Computed values

Crystal  Symmetry  Case  Method  Result  expt.
Na5PO4Te  P4/nmm  -  PBEsol  bulk modulus 34 GPa  -
cubic TaPb2ScO6  Fm-3m  -  HSE06  calculated band gap 3.65 eV  -
Hg2Au2La  I4/mmm  -  GAM  formation energy -0.13 eV/atom  -
CoPt  Pnma  -  r2SCAN  net magnetic moment 1.22 μB/atom  CoPt (L1_0, P4/mmm): saturation moment per atom = 0.95 μB (sample only partially ordered, neutron diffraction)
C2H2N2S2  Pbca  -  GW (G₀W₀@r2SCAN)  calculated smallest direct gap 5.142 eV  -
In5B2P5As2  Imm2  -  MACE-MPA-0 (machine-learned potential)  volume 22.7 Å³/atom  -
alpha-B  -  +0.8% (11-20) biaxial strain  PBEsol  volume 7.2 Å³/atom  unstrained B (R-3m): volume = 7.32 Å³/atom (diffraction)
Hf4O  Pm-3m  -  r2SCAN  bulk modulus 146 GPa  -